Computed values

## ScInAl2N4 (I-4)
GGA-PBEsol results
unit-cell parameter a: 4.685 Å
unit-cell edge length c: 9.069 Å

## F<sub>2</sub>NbS (P4/mmm), tantalum replacing niobium, with 12.5% tantalum
GGA-PBEsol results
unit-cell parameter a: 4.054 Å
unit-cell edge length c: 4.675 Å
average distance from the dopant site to its 4 nearest neighbors: 2.004 Å
change in average atomic volume: 0.056 %

## ordered Al<sub>0.375</sub>Ga<sub>0.625</sub>As (P1)
GGA-PBE results
unit-cell parameter a: 4.074 Å
unit cell dimension b: 7.049 Å
unit-cell edge length c: 14.09 Å

## C<sub>2</sub>PdRb<sub>2</sub> (P-3m1)
GGA-PBE results
unit-cell parameter a: 5.453 Å
unit-cell edge length c: 5.291 Å
theoretical density: 3.673 g/cc
mean nearest-neighbour (NN) spacing: 2.188 Å
shortest interatomic distance: 1.272 Å
experimental value: a = 5.357, c = 5.289 Å (298 K, neutron powder diffraction)

## ordered Ge<sub>0.5</sub>Si<sub>0.5</sub>O<sub>2</sub> (I4<sub>1</sub>md)
GGA-PBEsol results
unit-cell parameter a: 6.096 Å
unit-cell edge length c: 5.576 Å
theoretical density: 5.280 g/cc
mean nearest-neighbour (NN) spacing: 1.791 Å
shortest interatomic distance: 1.767 Å

## AlB<sub>2</sub>N<sub>3</sub> (Imm2), carbon replacing nitrogen (4-fold site), on 1 of 15 sublattice sites
GGA-PBE results
unit-cell parameter a: 2.712 Å
unit cell dimension b: 8.293 Å
unit-cell edge length c: 3.958 Å
average distance from the dopant site to its 2 nearest neighbors: 1.592 Å
change in average atomic volume: 0.741 %

## AgBr<sub>2</sub>Cs (P2<sub>1</sub>/m)
GGA-PBEsol results
unit-cell parameter a: 4.585 Å
unit cell dimension b: 5.769 Å
unit-cell edge length c: 10.11 Å

## Ag<sub>4</sub>AlCu<sub>3</sub> (Pmm2)
GGA-PBEsol results
unit-cell parameter a: 2.827 Å
unit cell dimension b: 8.770 Å
unit-cell edge length c: 4.685 Å

## scheelite-type PbWO4 (I41/a)
GGA-PBEsol results
unit-cell parameter a: 5.457 Å
unit-cell edge length c: 11.94 Å
theoretical density: 8.502 g/cc
mean nearest-neighbour (NN) spacing: 1.925 Å
shortest interatomic distance: 1.791 Å
experimental value: a = 5.44, c = 12.01 Å (tetragonal), density 8.3 g/cm³ (scheelite, single crystal)

## Pb<sub>3</sub>S<sub>2</sub>Se (C2/m)
GGA-PBEsol results
unit-cell parameter a: 18.40 Å
unit cell dimension b: 4.221 Å
unit-cell edge length c: 8.442 Å
cell angle beta (conventional cell): 103.3 deg

## SSe<sub>3</sub>SnZr (P3m1), phosphorus replacing sulfur, on 1 of 4 sublattice sites
PBE+D3(BJ) results
unit-cell parameter a: 3.758 Å
unit-cell edge length c: 11.66 Å
average distance from the dopant site to its 3 nearest neighbors: 2.574 Å
change in average atomic volume: -2.129 %

## HfSe<sub>4</sub>Ta (P-6m2), iodine replacing selenium (next to 3 Hf), on 1 of 16 sublattice sites
PBE+D3(BJ) results
unit-cell parameter a: 3.531 Å
unit-cell edge length c: 12.86 Å
average distance from the dopant site to its 3 nearest neighbors: 2.923 Å
change in average atomic volume: 1.868 %

## Bi<sub>2</sub>HfNi<sub>2</sub>Sr (R3m), aluminum replacing nickel (4-fold site), with 12.5% aluminum
GGA-PBEsol results
unit-cell parameter a: 4.407 Å
unit-cell edge length c: 25.17 Å
average distance from the dopant site to its 4 nearest neighbors: 2.753 Å
change in average atomic volume: 4.038 %

## O<sub>5</sub>Sb<sub>2</sub> (Cmcm)
GGA-PBEsol results
unit-cell parameter a: 3.975 Å
unit cell dimension b: 10.15 Å
unit-cell edge length c: 9.701 Å
theoretical density: 5.490 g/cc
mean nearest-neighbour (NN) spacing: 1.986 Å
average distance from Sb to its 6 nearest neighbors: 2.020 Å
experimental value: O5Sb2 (C2/c): density 6.7 g/cm³

## Al<sub>2</sub>GaInSb<sub>4</sub> (I-42m)
r2SCAN meta-GGA results
unit-cell parameter a: 6.269 Å
unit-cell edge length c: 12.48 Å

## MoRh (R-3m), nickel replacing rhodium, -1% (0001) biaxial strain ({111} of the parent cubic lattice), 1 out of 16 replaced
GGA-PBEsol results
unit-cell parameter a: 2.694 Å
unit-cell edge length c: 13.48 Å
average distance from the dopant site to its 12 nearest neighbors: 2.694 Å
change in average atomic volume: -0.265 %